Computed values

When ScAl$_5$N$_6$ (P3m1) is calculated with PBEsol, the average volume per atom is 11.1 Å³ per atom. When Hf$_4$SSe$_7$ (Cm) (-1.2% biaxial strain in the (100) plane) is calculated with PBE+D3(BJ), the average volume per atom is 23.4 Å³ per atom. When MgSnO$_2$ (Pmm2) (Pmm2 order with 67% unlike pairs) is calculated with PBE+D3(BJ), the average volume per atom is 16.2 Å³ per atom. We ran PBEsol on TaNb$_3$AsP$_3$ (Pmm2) (+0.75% uniaxial strain along [100]) and found that its average volume per atom is 16.0 Å³ per atom. We ran RPBE on CsRbCl$_2$ (R$\bar{3}$m) and found that its average volume per atom is 45.0 Å³ per atom. We ran PBE on WMoN2 (P-3m1) (+1.6% biaxial strain in the (0001) plane) and found that its average volume per atom is 10.4 Å³ per atom. When Li$_2$CoFeF$_7$ (Imma) is calculated with PBE+U, the average volume per atom is 12.2 Å³ per atom. When Mg$_3$Sb$_2$P$_4$ (P$\bar{4}$3m) (+2.4% biaxial strain in the (001) plane) is calculated with PBEsol, the average volume per atom is 25.8 Å³ per atom. When GaBPAs (P3m1) (-0.8% biaxial strain in the (0001) plane) is calculated with PBEsol, the average volume per atom is 16.4 Å³ per atom. When Zr3Sn (Fm-3m) (+1.5% uniaxial strain along [111]) is calculated with PBEsol, the average volume per atom is 21.5 Å³ per atom. When unstrained Zr3Sn (Pm-3n) is measured, the volume is 22.31 Å³/atom (diffraction). When elemental selenium (C2/m) is calculated with PBE+D4, the average volume per atom is 22.1 Å³ per atom. Experimentally, Se (P21/c) has a volume of 29.25 Å³/atom (150 K, diffraction). When Ge$_3$Si$_3$N$_8$ (Pm) is calculated with PBEsol, the average volume per atom is 11.4 Å³ per atom.